DFT results

- Li$_2$CuMn$_3$O$_8$ (R$\bar{3}$m): r²SCAN net moment 0.71 μB/atom
- ZrSiSe$_4$ (P$\bar{4}$m2), under an applied pressure of 4 GPa: GGA-PBEsol lattice constant a 4.356 Å, lattice constant c 6.692 Å, density 5.691 g/cm³, mean distance to the nearest neighbour 2.514 Å, shortest distance from Se to its first shell of neighbours 2.483 Å, longest distance from Se to its first shell of neighbours 2.545 Å
- trigonal Se (P3221): PBEsol+D3 lowest optical phonon at the zone centre (negative if imaginary) 137.1 cm⁻¹
- Cu3In2AlO6 (C2/m): GGA-PBE lattice constant a 15.04 Å, lattice constant b 3.178 Å, lattice constant c 6.815 Å, density 5.844 g/cm³, mean distance to the nearest neighbour 1.922 Å, β of the conventional cell 108.6 °
- zirconium chloride (ZrCl$_4$) (P2/c), +2.4% [100] uniaxial strain, lateral dimensions fixed: HSE06@PBE computed band gap 5.21 eV
- CaSe$_2$ (I4/mmm): rVV10 volume 26.8 Å³/atom
- TiO2-II (Pbcn), -0.5% biaxial strain in the (010) plane: Buckingham (force field) energy relative to the unstrained cell 0.574 meV/atom, mean in-plane stress, positive in tension -1.863 GPa
- Ga$_4$Te$_3$Se (P3m1): PET-OMat-S+D3(BJ) (machine-learned potential) elastic constant C44 9.18 GPa, Poisson's ratio (Hill average) 0.238
- YHf2Ta (Pmm2): LDA density of states within about 0.2 eV of the Fermi level 1.010 states/eV per atom
- HfTiI$_8$ (P2): PBE+D3(BJ) hole mass (harmonic mean over directions) 0.566 m_e
- Mg$_4$SiGe (P4/mmm), +3% [100] uniaxial strain, lateral dimensions fixed: r2SCAN+D3(BJ) computed band gap 0.24 eV
- LiTaTeO$_6$ (Imma): MACE-MPA-0 (machine-learned potential) volume 15.4 Å³/atom
- BaCaH$_4$ (Pmn2$_1$): HSE computed band gap 3.23 eV
- HfTaSi4 (F222): PET-OMat-S (machine-learned potential) bulk modulus 160 GPa
- HfSn2S4Se2, sheet, +2.4% biaxial strain in its plane: GGA-PBE (remark: doubtful) ionization energy 6.53 eV
- α-lanthanum carbide, under an applied pressure of 2 GPa: GGA-PBE computed band gap 0.00 eV; vs expt.: LaC2 (I4/mmm) at ambient pressure: band gap 0 eV (a metal, no gap)